Q: What does DFT (PBEsol) give for In_Ti (site 1 of 2) in Ti3NbO8 in No. 65 (1 in 6) (remark: doubtful)?
A: The electronic DOS in a window of about ±0.4 eV centered on the Fermi energy is 0.218 states/eV per atom.

Task: estimate the DFT (PBE) result for NiRu3 in No. 36.
Answer: electronic DOS in a window of about ±0.2 eV centered on the Fermi energy 1.090 states/eV per atom

Task: estimate the HSE06 hybrid DFT result for germanium (Ge).
Answer: calculated minimum direct energy gap 0.307 eV

Task: estimate the MACE-MPA-0 (machine-learned potential) result for AlScBaB2O7 in No. 146.
Answer: transverse sound velocity vt of the polycrystalline aggregate 2.466 km/s and θD^el 325.8 K

Task: estimate the DFT (PBEsol) result for a (100) slab of Al2NiNb in No. 119 (7.6 Å film) (remark: doubtful: it includes the strain energy of another functional's geometry).
Answer: E_surf 1.99 J m⁻²

Q: What does DFT (PBE) give for a (100) slab of Ga3PAsSb in No. 44 (8.2 Å film)?
A: The ionization energy is 4.65 eV.

As measured, MnO2 (Pnma) has a volume of 9.87 Å³/atom (diffraction).
Q: What does DFT (PBEsol) give for ramsdellite manganese dioxide (remark: not the ground state)?
A: The volume per atom is 9.8 Å³ per atom.

Q: What does DFT (PBE) give for the (001) surface of Co3Cu2 in C2/m (11.8 Å film)?
A: The electronic DOS in a window of about ±0.2 eV centered on the Fermi energy is 0.997 states/eV per atom, the spin polarization near EF is -66.33 % and the max. atomic spin moment ms is 1.723 Bohr magnetons.

Task: estimate the DFT-LDA result for F_O (next to 2 Zn) in ZnSn3O4 in No. 25 (1 in 16).
Answer: calculated HOMO-LUMO gap 0.000 eV

Q: What does HSE06 hybrid DFT give for YLa3O6 in No. 8?
A: The calculated largest energy gap near the Fermi level is 5.387 eV and the calculated HOMO-LUMO gap is 5.387 eV.

Task: estimate the DFT-LDA result for the (10-10) surface of hexagonal diamond Si in P63/mmc (6.7 Å film, hydrogen-capped) (remark: doubtful: it includes the strain energy of another functional's geometry).
Answer: surface energy referenced to the bulk and molecular H2 0.007 J m⁻²

Q: What does PBE+D3(BJ) give for ZrTiN2Cl2 in Pmm2?
A: The lattice parameter a is 3.394 Å, the b lattice parameter is 4.026 Å, the c-axis lattice parameter is 7.921 Å, the ρ is 3.651 g cm⁻³, the mean nearest-neighbour distance is 2.208 Å and the avg. interlayer spacing is 7.921 Å.

Task: estimate the PBE0@PBE result for a two-dimensional (2D) nanosheet of GaInSe2 in No. 164 (1 layer).
Answer: calculated minimum direct energy gap 3.115 eV

Q: What does GFN1-xTB (tight binding) give for Al3Ga2InAs3P3 in No. 1?
A: The arithmetic mean of the Voigt and Reuss shear moduli is 26.84 GPa, the E_Hill is 70.58 GPa, the highest Γ-point phonon frequency of the simulation cell is 401.8 1/cm, the VRH Poisson's ratio is 0.315, the empirically estimated Vickers hardness is 4.052 GPa and the longitudinal sound velocity vl (polycrystalline) is 4.990 km/s.

Q: What does HSE06@PBE give for a (100) slab of Al3B2P5 in No. 44 (7.2 Å film)?
A: The calculated E_gap is 1.68 eV.

Q: What does DFT-LDA give for a (010) slab of TiZrSi2 in No. 26 (10.2 Å film)?
A: The electronic DOS in a window of about ±0.2 eV centered on the Fermi energy is 0.708 states/eV per atom.

Task: estimate the Stillinger-Weber (force field) result for a (110) slab of zinc-blende cadmium selenide (8.8 Å film).
Answer: E_surf 0.78 J m⁻²

In experiments on the (001) surface of MgO (Fm-3m), the surface energy is 1.2 J/m² ((001) face, extrapolated to 0 K, cleavage or contact angle).
Task: estimate the DFT (PBE) result for a (001) slab of magnesium oxide (MgO) (4.2 Å film) (remark: doubtful: it includes the strain energy of another functional's geometry).
Answer: E_surf 0.83 J m⁻²

When ZnS (F-43m) is measured, the band gap is 3.7 eV (295 K, optical transmission).
Task: estimate the PBE0@PBE result for zinc-blende ZnS in F-43m.
Answer: calculated E_gap 4.07 eV

Q: What does r2SCAN meta-GGA give for Al substituting for Zn (next to 4 S) in CdZnSSe in R3m (1 in 8)?
A: The lattice parameter a is 4.073 Å, the c-axis lattice parameter is 40.60 Å, the mean dopant-site bond length (CN = 4) is 2.342 Å and the relative change in volume per atom is 1.496 %.

Q: What does HSE06@PBE give for Ga2Tl2SeTe3 in No. 42?
A: The calculated largest energy gap near the Fermi level is 0.621 eV and the calculated HOMO-LUMO gap is 0.621 eV.

Q: What does DFT-LDA give for a two-dimensional (2D) nanosheet of ReMoS4 in No. 8 (1 layer)?
A: The work function is 4.75 eV.

Task: estimate the SevenNet-l3i5 (machine-learned potential) result for the (110) surface of RuNi in P4/mmm (12.8 Å film).
Answer: E_surf 2.25 J m⁻²

Task: estimate the DFT (PBE) result for the (010) surface of Pt2GeSi in P21/m (5.5 Å film).
Answer: electronic DOS in a window of about ±0.2 eV centered on the Fermi energy 0.491 states/eV per atom